Hf2MnIr (Fm-3m), Cu substituting for Ir, 1 in 8 / rev-vdW-DF2 / density of electronic states g(E) within roughly 0.4 eV on either side of the Fermi level: 0.367 states/eV per atom
MoWMnAl (F-43m, No. 216) / r²SCAN / density of electronic states g(E) within roughly 0.4 eV on either side of the Fermi level: 0.550 states/eV per atom / spin polarization near the Fermi level: 17.65 % / highest spin magnetic moment among all atomic sites: 3.733 μB
perovskite YTiO3 / PBEsol / density of electronic states g(E) within roughly 0.4 eV on either side of the Fermi level: 0.390 states/eV per atom / spin polarization near the Fermi level: 64.10 % / highest spin magnetic moment among all atomic sites: 0.660 μB; vs measured: ordered moment 0.753 μB (for Ti, 2 K, neutron powder diffraction)
Cu2ZnAlSe4 (I-42m, No. 121) / HSE06 / density of electronic states g(E) within roughly 0.4 eV on either side of the Fermi level: 0.411 states/eV per atom
Sc4HfN5 (Immm, No. 71), B-for-N substitution (B_N) (site 3 of 3), 10% B doping / r2SCAN+SOC / density of electronic states g(E) within roughly 0.4 eV on either side of the Fermi level: 0.194 states/eV per atom
Pd3Ni5 (R-3m, No. 166), Mn-for-Ni substitution (Mn_Ni) (next to 12 Ni), 5% Mn doping / r²SCAN / density of electronic states g(E) within roughly 0.4 eV on either side of the Fermi level: 0.884 states/eV per atom / spin polarization near the Fermi level: -66.51 % / net magnetic moment of the simulation cell (spin only): 22.04 μB / highest spin magnetic moment among all atomic sites: 3.692 μB
Ti2MoNi (Fm-3m, No. 225) / PBEsol / density of electronic states g(E) within roughly 0.4 eV on either side of the Fermi level: 0.666 states/eV per atom
V4MnIr5 (P4/mmm, No. 123), Ta-for-vanadium substitution (Ta_V) (site 2 of 2), 25% Ta doping / r²SCAN / density of electronic states g(E) within roughly 0.4 eV on either side of the Fermi level: 0.717 states/eV per atom / spin polarization near the Fermi level: 17.65 % / net magnetic moment of the simulation cell (spin only): 7.033 μB / highest spin magnetic moment among all atomic sites: 3.815 μB
Fe4CoGe2 (R-3m, No. 166), neutral Ge-on-Fe antisite defect (Ge_Fe) (next to 1 Co, 9 Fe and 4 Ge), supercell of 28 atoms / PBEsol / density of electronic states g(E) within roughly 0.4 eV on either side of the Fermi level: 0.667 states/eV per atom / spin polarization near the Fermi level: -1.08 % / net magnetic moment of the simulation cell (spin only): 30.78 μB / highest spin magnetic moment among all atomic sites: 2.369 μB
ordered Hf0.25Zr0.25Ti0.5Si2 (Pmm2, No. 25), Nb-for-Zr substitution (Nb_Zr), sublattice concentration 1/4 / PBEsol / density of electronic states g(E) within roughly 0.4 eV on either side of the Fermi level: 0.293 states/eV per atom
Ti8AlC4 (C2/m, No. 12) / HSE06 / density of electronic states g(E) within roughly 0.4 eV on either side of the Fermi level: 0.414 states/eV per atom
TiAl3 (I4/mmm) / HLE17 / density of electronic states g(E) within roughly 0.4 eV on either side of the Fermi level: 0.423 states/eV per atom
Cu3InO6 (C2/m, No. 12) / HISS / density of electronic states g(E) within roughly 0.4 eV on either side of the Fermi level: 0.000 states/eV per atom / highest spin magnetic moment among all atomic sites: 1.151 μB
BaPd2P4 (I4/mmm, No. 139), S-for-P substitution (S_P), sublattice concentration 1/16 / HSE06 / density of electronic states g(E) within roughly 0.4 eV on either side of the Fermi level: 0.180 states/eV per atom
UMoC2 (Pnma) / r²SCAN / density of electronic states g(E) within roughly 0.4 eV on either side of the Fermi level: 0.937 states/eV per atom
InGaAsSb (P4mm), Se substituting for As, 1 in 8 / PBEsol / density of electronic states g(E) within roughly 0.4 eV on either side of the Fermi level: 0.393 states/eV per atom